| Crystal | Symmetry | measured | Method | Volume [Å³/atom] |
|---|---|---|---|---|
| orthorhombic W-Cr compound W$_3$Cr$_5$ | #38 | - | PBEsol | 13 |
| GeIrSe | P21 | - | r2SCAN+rVV10 | 18 |
| triclinic sodium manganese oxide Na$_2$Mn$_3$O$_7$ | #2 | volume 11.43 Å³/atom (diffraction) | HSE06 | 11 |
| orthorhombic Ca-Ni-Ga compound Ca$_4$NiGa$_3$ | #25 | - | r2SCAN+rVV10 | 25 |
| orthorhombic titanium gallium silicide TiGaSi | #63 | - | LDA | 14 |
| parkerite-type Rh$_3$Bi$_2$S$_2$ | - | - | r²SCAN | 20 |
| Sc3Sb2Se | C2/m | - | r²SCAN | 24 |
| Heusler Cu2HfAl | Fm-3m | - | r²SCAN | 15 |